DFT results

| Formula | Space group | System | Functional | Remark | E_f [eV per atom] | measured |
|---|---|---|---|---|---|---|
| Zr2Co | No. 139 | - | SOGGA | doubtful: it includes the strain energy of another functional's geometry | -0.15 | Zr2Co (I4/mcm): formation enthalpy -79.3 kJ/mol (by direct synthesis calorimetry) |
| Sc4ZrTiO2 | No. 164 | 2/2 superlattice | HSE | doubtful: it includes the strain energy of another functional's geometry | -1.50 | - |